1. MnAs2O6 (P-31m): r2SCAN+U calculated band gap 2.7 eV
2. tetragonal LiTlCd2Te4 (I-42m, no. 121): an optimally tuned hybrid with spin-orbit coupling calculated band gap 1.3 eV
3. tetragonal Cs2PdI4 (P4/mmm, no. 123): DD-r2SCANH with spin-orbit coupling calculated band gap 2.9 eV
4. trigonal LuIn3O6 (P-3, no. 147): hybrid DFT (HSE06) calculated band gap 2.9 eV
5. monoclinic Sr9B8O7N12 (Pm, no. 6): hybrid DFT (HSE06) calculated band gap 1.7 eV
6. orthorhombic sodium trichloromercurate (Pnma, no. 62): HSE06 with spin-orbit coupling calculated band gap 3.9 eV
7. K12SiTe3F10 (Im-3m): hybrid DFT (HSE06) calculated band gap 3.5 eV
8. orthorhombic HfTi2O6 (Fddd, no. 70): hybrid DFT (HSE06) calculated band gap 4.0 eV
9. tetragonal LiInHfS4 (P4122, no. 91): hybrid DFT (HSE06) calculated band gap 2.5 eV
10. monoclinic PbY5Al12N18 (Pm, no. 6), non-spin-polarized: r2SCANh calculated band gap 1.3 eV
11. WSeS (Pnma): hybrid DFT (HSE06) calculated band gap 1.8 eV [expt.: WSeS (P3m1): optical gap = 1.9 eV (film, 1 layer, 0 K, photoluminescence)]
12. orthorhombic Na2GaF5 (Cmcm, no. 63): DD-r2SCANH with spin-orbit coupling calculated band gap 12.7 eV
13. trigonal ZnB6N6 (P31m, no. 157): hybrid DFT (HSE06) calculated band gap 3.0 eV
14. cubic Ti16NbRu15 (Fm-3m, no. 225): DFT (r2SCAN) calculated band gap 0.0 eV
15. Sc18Co8Ga4GeSi (P4/mmm): DFT (r2SCAN) calculated band gap 0.0 eV
16. tetragonal YFe4Ge2 (P42/mnm, no. 136): DFT (r2SCAN) calculated band gap 0.0 eV
17. rhombohedral gadolinium oxide (R-3c, no. 167): hybrid DFT (HSE06) calculated band gap 5.5 eV [expt.: Gd2O3 (Ia-3): band gap = 5.2 eV]
18. NaBaGeTaO6 (F-43m): hybrid DFT (HSE06) calculated band gap 5.3 eV
19. tetragonal K4W3O10 (I4/mmm, no. 139): DFT (r2SCAN) calculated band gap 0.0 eV
20. Ca6Cu6BiSbP4 (Amm2), start: HSE06: GW (G0W0@HSE06) calculated band gap 0.5 eV
21. Mg12Pt9Zn4 (F-43m): DFT (r2SCAN) calculated band gap 0.0 eV
22. trigonal CsBiTe2 (P-3m1, no. 164): hybrid DFT (HSE06) calculated band gap 1.4 eV
23. orthorhombic Al18AsN17 (Fmm2, no. 42): DFT (r2SCAN) calculated band gap 1.8 eV
24. orthorhombic PdSiSe (Pca21, no. 29): r2SCAN+rVV10 calculated band gap 0.3 eV
25. trigonal Cs2Ga2O(BO3)2 (P-31c, no. 163): hybrid DFT (HSE06) calculated band gap 5.6 eV
26. CaLaCuGaO5 (Cm): hybrid DFT (HSE06) calculated band gap 3.1 eV
27. hexagonal Nb4GaC3 (P63/mmc, no. 194): DFT (r2SCAN) calculated band gap 0.0 eV
28. orthorhombic V5B6 (Pmma, no. 51): DFT (r2SCAN) calculated band gap 0.0 eV
29. Sr5Te2S3 (P-3m1): r2SCAN+rVV10 calculated band gap 1.7 eV
30. monoclinic Ni3Bi2S2 (C2/m, no. 12): r2SCAN+rVV10 calculated band gap 0.0 eV [expt.: band gap = 0 eV (a metal, no gap)]
31. trigonal Hf2HgPbN (P3m1, no. 156): DFT (r2SCAN) calculated band gap 0.0 eV
32. tetragonal CdIn2SnAs4 (I-42m, no. 121): HSE06+D3 calculated band gap 0.5 eV